We ran HISS+SOC on Cd2SeTe (P3m1) and found that its calculated minimum direct band gap is 0.976 eV.
When MgHg3S2Te2 (R3m) ((0001) biaxial strain, ε = +1%) is calculated with B3PW91, the calculated minimum direct band gap is 0.289 eV.
We ran DFT (PBEsol) on 15R-ZnS (-4.5% [1-100] uniaxial strain, lateral dimensions fixed) and found that its calculated minimum direct band gap is 2.149 eV. Experimentally, unstrained ZnS (sphalerite, F-43m) has a band gap of 3.6 eV (at Γ).
When LiAuAs2 (C2/m) is calculated with r2SCANh, the calculated minimum direct band gap is 1.679 eV.
We ran GW (G0W0 from r2SCAN) on GeAs2Te4 (R-3m) (+1.2% biaxial strain in the (0001) plane) (remark: doubtful) and found that its calculated minimum direct band gap is 0.439 eV.
We ran hybrid DFT (HSE06) on SrCa4S5 (C2/m) and found that its calculated minimum direct band gap is 4.011 eV.
When InSiTe3 (C2/m) is calculated with hybrid DFT (HSE06), the calculated minimum direct band gap is 1.196 eV.
When Al2O3 (Pnnm) is calculated with GLLB-SC, the calculated minimum direct band gap is 7.118 eV. Experimentally, Al2O3 (corundum (alpha), R-3c) has an optical gap of 8.8 eV (300 K, optical spectroscopy).
We ran r2SCANh on TlBiS2 (R-3m) (under 1 GPa) and found that its calculated minimum direct band gap is 1.002 eV. When TlBiS2 (R-3m) at ambient pressure is measured, the band gap is 0.4 eV.
We ran AM05 on B2PAs (I-42d) (+1.6% biaxial strain in the (100) plane) and found that its calculated minimum direct band gap is 1.324 eV.
We ran GW (G0W0 from HSE06) on SrSiN2 (I-42d) (at the lattice parameters of SrGeN2) and found that its calculated minimum direct band gap is 4.772 eV. Experimentally, unstrained SrSiN2 (P21/c) has a band gap of 4.2 eV (powder, diffuse reflectance).
When LaTaO4 (Cmc21) is calculated with hybrid DFT (HSE06), the calculated minimum direct band gap is 5.026 eV.
We ran DFT (PBEsol) on magnesite (MgCO3) (R-3c) ((0001) biaxial strain, ε = -0.75%) and found that its calculated minimum direct band gap is 5.568 eV.
We ran hybrid DFT (HSE06) on CsRbLiSb (P21/m) and found that its calculated minimum direct band gap is 1.539 eV.
When Ba3SnS4 (Pmm2) (under 2 GPa) is calculated with HSE12s+SOC, the calculated minimum direct band gap is 1.093 eV.
When La3LuO6 (P3m1) (+3.6% uniaxial strain along [0001]) is calculated with hybrid DFT (HSE06), the calculated minimum direct band gap is 5.498 eV.
When Cu2CdSnS2Te2 (Fmm2) (under 2 GPa) is calculated with hybrid DFT (HSE06), the calculated minimum direct band gap is 0.620 eV.
We ran evGW0@r2SCAN on CsCl2 (C2/m) (at the lattice parameters of CsBr2) and found that its calculated minimum direct band gap is 5.988 eV.
We ran DD-r2SCANH+SOC on CaScLiS3 (C2/m) and found that its calculated minimum direct band gap is 2.947 eV.
We ran PBE0 on 3R-CuAlO2 ((10-10) in-plane biaxial strain of +1.5%, no out-of-plane cell relaxation) and found that its calculated minimum direct band gap is 4.848 eV.
When InAl3P3Sb (P3m1) is calculated with r2SCAN+D3(BJ), the calculated minimum direct band gap is 0.821 eV.
When anatase TiO2 (I41/amd) is calculated with r2SCAN0, the calculated minimum direct band gap is 5.070 eV. In the lab, it shows a smallest direct gap of 3.98 eV (anatase, experiment quoted from earlier work).
When HgMgSe2 (Cm) (under 4 GPa) is calculated with hybrid DFT (HSE06), the calculated minimum direct band gap is 1.699 eV.
When Tl3TeI (C2/m) is calculated with PBEsol0, the calculated minimum direct band gap is 1.793 eV.